DFT results

Q: What does r²SCAN give for palmierite-type Ba$_3$V$_2$O$_8$ (biaxial ε$_∥$ = -1.5%, (0001) plane) (remark: without LO-TO splitting)?
A: The highest Γ-point phonon frequency is 872 cm-1.

Task: estimate the PET-OMAD-S (machine-learned potential) result for LaRhGa$_5$ intermetallic [P4/mmm] (remark: without LO-TO splitting).
Answer: highest Γ-point phonon frequency 224 cm-1

Q: What does rVV10 give for ZrScAg$_8$ intermetallic [P4/m]?
A: The density of electronic states g(E) within roughly 0.4 eV on either side of the Fermi level is 0.327 states/eV per atom.

Task: estimate the rVV10 result for YGaH$_6$ (yttrium gallium hydride) [R-3m] (biaxial ε$_∥$ = -1%, (0001) plane).
Answer: mean atomic volume 9 Å^3/atom

Task: estimate the PET-OMAD-S (machine-learned potential) result for Pb$_4$CdSTe$_4$ [R3m].
Answer: bulk modulus B$_0$ 44 GPa

Task: estimate the HISS result for In$_3$PAs$_2$ [Imm2].
Answer: theoretical band gap 1.0 eV
As measured, In3PAs2 (alloy, F-43m) has a band gap of 0.7 eV (0 K, transmission edge and photoluminescence).

Task: estimate the r²SCAN result for ScYO$_3$ (scandium yttrium oxide) [P2$_1$/m] (remark: without LO-TO splitting).
Answer: highest Γ-point phonon frequency 667 cm-1

Task: estimate the vdW-DF2 result for ordered Zr$_{0.5}$Ti$_{0.5}$Se$_2$ [P2/m] (biaxial ε$_∥$ = +1.5%, (100) plane) (remark: doubtful: the gap is so narrow that the bands may be crossed or inverted).
Answer: theoretical band gap 0.1 eV

Q: What does r2SCAN-L give for Ti2Fe3P2 [R3m] (on the lattice of Ti2Ru3P2)?
A: The theoretical direct gap E$_g$,dir is 0.766 eV.

Q: What does r²SCAN give for VWCN [P3m1] (+1.6% uniaxial strain along [11-20], other dimensions held)?
A: The density of electronic states g(E) within roughly 0.2 eV on either side of the Fermi level is 0.188 states/eV per atom, the average v$_F$ is 2.782 10⁵ m/s, the strain energy per atom is 5.003 meV per atom and the axial stress under uniaxial loading (tensile positive) is 10.32 GPa.

Q: What does HISS give for Pd$_2$AgZn intermetallic [Fm-3m] (at 8 GPa)?
A: The theoretical band gap is 0.0 eV.

Task: estimate the PBE0 result for Sr$_2$AuSb (strontium gold antimonide) [Fm-3m].
Answer: theoretical direct gap E$_g$,dir 1.494 eV

Q: What does PET-MAD-S 1.6 (machine-learned potential) give for Ca$_2$CuO$_3$ (calcium copper oxide) [Immm] (ε = +1.5% along [001], all other strain components zero) (remark: without LO-TO splitting)?
A: The highest Γ-point phonon frequency is 651 cm-1.
Experiment gives unstrained Ca2CuO3 (Immm) a highest zone-centre phonon of 670 cm⁻¹ (powder, FTIR transmission).

Q: What does LDA (VWN) give for MoPd$_4$ intermetallic [I4/m] (biaxial ε$_∥$ = +1%, (001) plane)?
A: The theoretical band gap is 0.0 eV.

Task: estimate the HSE06 result for HfMoSe2Te2 [P-6m2] (remark: doubtful: it includes the strain energy of another functional's geometry).
Answer: enthalpy of formation -0.6 eV/atom

Q: What does evGW@r2SCAN give for In$_2$O$_3$ (indium oxide) [C2/m]?
A: The theoretical band gap is 2.0 eV.
As measured, In2O3 (cubic, Ia-3) has a band gap of 2.8 eV.